Calculated properties

| compound | space group | case | theory | calculated E_g [eV] | observed |
|---|---|---|---|---|---|
| Ag3Zn(0001) surface | P6_3/mmc, No. 194 | 11.6 Å thick film | r2SCAN meta-GGA | 0.00 | - |
| geikielite (MgTiO3) | R-3 | (0001) surface, 9.2 Å film | DFT (PBEsol) | 3.67 | bulk MgTiO3 (R-3): band gap = 3.7 eV (298 K) |
| AlNbO4(100) surface | P2_1, No. 4 | 14.6 Å thick film | r2SCAN meta-GGA | 3.05 | - |
| SeTeW | P6_3mc, No. 186 | nanosheet, 3 ML | DFT-LDA | 0.17 | - |
| Au3KRb2Sb2 | R-3m, No. 166 | - | HSE06@PBE | 1.53 | - |
| Br4K2Pd | P4/mmm, No. 123 | - | DFT (PBE) | 1.20 | optical gap = 1.82 eV (single crystal, 8 K, optical absorption) |
| Bi3SbTe6 | Pm, No. 6 | nanosheet, 1L | HSE06@PBE | 1.36 | - |
| GePd2Si(010) surface | Pmc2_1, No. 26 | 12.6 Å thick film | r2SCAN meta-GGA | 0.00 | - |
| tetragonal scheelite BiO4V | - | - | HSEsol | 3.17 | - |
| B6P | R-3m | - | HSE06 hybrid DFT | 3.22 | band gap = 3.3 eV (boron carbide type, 300 K, indirect, E perpendicular to c, optical absorption) |
| CuSe | P63/mmc | (10-10) surface, 10.1 Å film | DFT (PBE) | 0.00 | - |
| CuK2Na3Sb2 | R3m, No. 160 | - | PBE0 | 1.99 | - |
| Ru3Ga | I4/mmm | - | rev-vdW-DF2 | 0.00 | - |
| TaNbSe5 | P2/m | - | DFT (PBEsol) | 0.16 | - |
| CoPdNi | - | (11-20) film, about 8 Å thick, with Fe for the outermost Pd | DFT (PBEsol) | 0.00 | - |
| GaSb3SeTe5 | Pm, No. 6 | - | DFT (PBE) | 0.00 | - |